Al3P2Sb (#156) by PBEsol+SOC → calculated band-gap energy 0.00 eV
zinc-blende InAs (F-43m), -1.5% uniaxial strain along [111] by GFN1-xTB (tight binding) (remark: without LO-TO splitting) → maximum zone-center phonon frequency (no LO-TO splitting) 231 1/cm [experiment: unstrained InAs (F-43m): highest zone-centre phonon = 221.8 cm⁻¹ (polycrystal, 295 K, micro-Raman)]
rock-salt CaTe (#225) by PBE → calculated band-gap energy 1.55 eV [experiment: optical gap = 4.1 eV]
Sn2GeSiO8 (Cmm2), -3.6% biaxial strain in the (010) plane, other dimensions held by SevenNet-0 (machine-learned potential) → strain energy 53.29 meV atom⁻¹, direction-averaged in-plane stress σ_ip (positive for tension) -24.29 GPa
LiPSe2 (#9), +1.6% (100) biaxial strain by PBE → atomic volume 22.6 Å3/atom
NiCu2 (Fm-3m) by MACE-MPA-0 (machine-learned potential) (remark: without LO-TO splitting) → maximum zone-center phonon frequency (no LO-TO splitting) 237 1/cm
MnSe (R-3m), -0.75% biaxial strain in the (0001) plane by AM05+U → highest spin moment of any atom 4.460 μ_B
GeSiCSn (Cm) by PBE → atomic volume 18.8 Å3/atom
barium zirconium titanium oxide Ba2ZrTiO6 (#225), +1.5% strain along the [110] axis, no transverse cell relaxation by r2SCAN → calculated lowest direct bandgap 2.720 eV
copper beryllium arsenide CuBe4As3 (#187) by AM05 → calculated band-gap energy 0.00 eV
MoS2Se2W (#187), -0.5% uniaxial strain parallel to [1-100] by GFN1-xTB (tight binding) (remark: doubtful: it relaxed to a cell whose proportions differ from the given one's by over 8%) → hole eff. mass (directional harmonic avg.) 1.089 mₑ, strain energy 0.236 meV atom⁻¹, uniaxial stress σ (positive in tension) -0.823 GPa
W2S3Se (P-3m1) by SevenNet-0 (machine-learned potential) (remark: doubtful: it includes the strain energy of another functional's geometry) → ΔH_f -0.80 eV per atom
ordered Hf0.6Zr0.4C (#12) by r2SCAN → density of states N(E) averaged over approximately E_F ± 0.2 eV 0.124 states/eV per atom
WMoSi4 (Cmme), -2% biaxial strain in the (010) plane by optB88-vdW → density of states N(E) averaged over approximately E_F ± 0.4 eV 0.136 states/eV per atom, strain energy 16.80 meV atom⁻¹, direction-averaged in-plane stress σ_ip (positive for tension) -9.993 GPa
ordered Ge0.875Sn0.125 (#156), -3% (0001) biaxial strain by PBE (remark: without LO-TO splitting) → maximum zone-center phonon frequency (no LO-TO splitting) 282 1/cm [experiment: Ge0.875Sn0.125 (alloy, diamond cubic, biaxially strained, Fd-3m): highest zone-centre phonon = 295 cm⁻¹ (film, 125 K, Raman spectroscopy)]
lithium platinum osmium oxide Li2PtOsO6 (#148) by revTPSS (remark: doubtful: it includes the strain energy of another functional's geometry) → ΔH_f -1.09 eV per atom
Al4AsPSb2 (#6) by PBE+D3(BJ) → calculated lowest direct bandgap 0.798 eV
bismuth cadmium sulfide Bi2CdS4 (#122) by PET-OMat-S (machine-learned potential) → atomic volume 27.1 Å3/atom
niobium phosphide NbP (#109), +1% (100) biaxial strain by PBEsol → atomic volume 15.7 Å3/atom
GeMgO6Sc2 (#123) by PBEsol → ρ 4.618 g/cm3, nearest-neighbor distance averaged over all atoms 1.951 Å, cell length a 3.695 Å, lattice parameter c 7.450 Å, ⟨d⟩ from the Sc site to its 12 NNs 2.632 Å
Li-Mg-Pt compound LiMg2Pt (#225), +2% (111) biaxial strain by PET-OMAD-S (machine-learned potential) → lowest optical-branch frequency at the BZ center (negative for an imaginary mode) 136.6 1/cm
rock-salt AsGa (#225), lattice fixed to that of AlAs by GFN1-xTB (tight binding) (remark: without LO-TO splitting) → maximum zone-center phonon frequency (no LO-TO splitting) 176 1/cm [experiment: unstrained AsGa (F-43m): highest zone-centre phonon = 269 cm⁻¹ (far-infrared ellipsometry)]
AlTaO4 (P-4m2) by r2SCAN+D3(BJ) → ΔH_f -3.01 eV per atom
beta-N4Sn3 (#176), P63/m starting geometry by HSEsol → calculated band-gap energy 1.30 eV [experiment: N4Sn3 (γ, spinel, Fd-3m): band gap = 1.55 eV]